DFT results

Formula & Symmetry & Case & Theory & Remark & Result & experimental value \\
\hline
RuFeSe4 & P2/m & - & PBEsol+U & - & hole mass (harmonic mean over directions) 0.458 m_e & - \\
TaW3Se6Te2 & Pm & - & PBE+D3(BJ) & - & density 9.494 g/cm³; mean distance to the nearest neighbour 2.576 Å; lattice constant a 5.835 Å; lattice constant b 3.371 Å; lattice constant c 13.00 Å; β of the conventional cell 90.82 ° & - \\
Pb2ScNbO6 & Pmm2 & - & MACE-MPA-0 (machine-learned potential) & without LO-TO splitting & highest zone-center phonon frequency 708 cm-1 & - \\
B1 NaF & - & - & MACE-MPA-0+D3(BJ) (machine-learned potential) & - & volume 12.6 Å³/atom & volume = 12.44 Å³/atom (303 K, diffraction) \\
Sb$_{2}$Ge$_{2}$Se$_{2}$S$_{3}$ & #156 & - & rev-vdW-DF2 & - & density 5.070 g/cm³; mean distance to the nearest neighbour 2.738 Å; lattice constant a 3.933 Å; lattice constant c 15.72 Å & - \\
ordered Hf$_{0.5}$Zr$_{0.5}$O$_{2}$ & #4 & - & PBEsol & - & volume 11.5 Å³/atom & - \\
ordered Sn$_{2}$Ge$_{0.5}$Si$_{0.5}$O$_{4}$ & #156 & - & r²SCAN & - & density 5.157 g/cm³; mean distance to the nearest neighbour 1.939 Å; lattice constant a 6.799 Å; lattice constant c 5.660 Å; mean distance from the Sn site to its 6 nearest neighbours 2.521 Å & - \\
ordered Hf$_{0.25}$Zr$_{0.5}$Ti$_{0.25}$N & #22 & - & PBEsol & - & density 8.662 g/cm³; mean distance to the nearest neighbour 2.207 Å & - \\
ordered Nb$_{0.25}$Ta$_{0.75}$Si & #47 & - & PW91 & doubtful: it includes the strain energy of another functional's geometry & formation energy -0.23 eV/atom & - \\
clinoenstatite-type MgGeO$_{3}$ & - & +3.6% uniaxial strain along [001], other dimensions held & HSE06@PBE & - & calculated smallest direct gap 4.425 eV & unstrained MgGeO3 (Pbca): optical gap = 5.68 eV (polycrystal, 295 K, diffuse reflectance) \\
hafnium titanium telluride Hf$_{2}$TiTe$_{6}$ & #164 & - & r2SCAN+D3(BJ) & - & formation energy -0.93 eV/atom & - \\
silver bismuth tantalum oxide AgBiTa$_{4}$O$_{12}$ & #2 & - & PBE & - & formation energy -2.32 eV/atom & - \\
GeInGaSe4 & No. 119 & - & PBE & - & volume 23.9 Å³/atom & - \\
YSc2In2N5 & Imm2 & - & MACE-MPA-0 (machine-learned potential) & - & bulk modulus 174 GPa & - \\
ordered Sc$_{0.8}$In$_{0.2}$N & #166 & +3% biaxial strain in the (0001) plane & PET-MAD-S 1.6 (machine-learned potential) & - & volume 12.1 Å³/atom & - \\
iron nickel oxide FeNi$_{2}$O$_{4}$ & #227 & +0.8% biaxial strain in the (001) plane & PET-OMAD-S (machine-learned potential) & - & volume 9.1 Å³/atom & - \\
silver copper oxide AgCu$_{3}$O$_{2}$ & #166 & - & PBEsol & - & lowest optical phonon at the zone centre (negative if imaginary) 79.86 cm⁻¹ & - \\
hexagonal GaP & - & - & AM05 & - & shear modulus (Hill average) 53.17 GPa; Young's modulus (Hill average) 131.4 GPa; elastic constant C11 160.7 GPa; elastic constant C12 51.32 GPa; elastic constant C13 33.96 GPa & GaP (F-43m): shear modulus = 56.5 GPa, Young's modulus = 140 GPa \\
SrMn2Si2O7 & Cmcm & - & PBE+U & - & largest spin moment on one atom 4.580 μB & - \\
SiO$_{2}$ & #46 & -1% uniaxial strain along [100] & PBEsol & - & longest distance from O to its first shell of neighbours 1.623 Å & - \\
B$_{5}$NP$_{2}$As$_{2}$ & #160 & - & PET-OMAD-S (machine-learned potential) & - & lowest optical phonon at the zone centre (negative if imaginary) 95.21 cm⁻¹ & - \\
ordered CdSe$_{0.5}$S$_{0.5}$ & #115 & - & r2SCAN+rVV10 & - & shear modulus (Hill average) 15.20 GPa; Young's modulus (Hill average) 41.94 GPa; elastic constant C11 84.65 GPa; elastic constant C12 37.84 GPa; elastic constant C13 52.60 GPa & - \\
ordered Mg$_{0.25}$Cd$_{0.5}$Zn$_{0.25}$O & #6 & - & PBEsol & - & volume 13.8 Å³/atom & - \\
LiRuCd2 & Fm-3m & on the lattice of LiRuIn2 & PBEsol & doubtful & density of states within about 0.2 eV of the Fermi level 0.596 states/eV per atom & - \\
zincochromite (ZnCr$_{2}$O$_{4}$) & - & +2.4% biaxial strain in the (001) plane & r2SCANh & not the ground state & net magnetic moment 0.86 μB/atom & - \\
Sn$_{3}$Ge$_{2}$Si$_{9}$ & #160 & - & r²SCAN & doubtful: it includes the strain energy of another functional's geometry & formation energy 0.14 eV/atom & - \\
RbMg2AsSe & I-4m2 & - & PBEsol & - & volume 32.1 Å³/atom & - \\
vanadium carbide V$_{2}$C & #164 & - & LAK & - & density of states within about 0.2 eV of the Fermi level 0.371 states/eV per atom; mean Fermi velocity 2.396 10⁵ m/s & - \\
In$_{4}$As$_{3}$N & #215 & - & r²SCAN & - & volume 24.7 Å³/atom & - \\
Mn2ZnCoGe2 & P-6m2 & - & PET-OMat-S (machine-learned potential) & - & lowest optical phonon at the zone centre (negative if imaginary) -37.41 cm⁻¹ & - \\
MoTeBr & F-43m & - & GLLB-SC & - & mean electron effective mass 0.87 m_e & - \\
wurtzite Si$_{0.5}$Ge$_{0.5}$ & - & - & PET-MAD-S 1.6 (machine-learned potential) & - & bulk modulus 80 GPa & - \\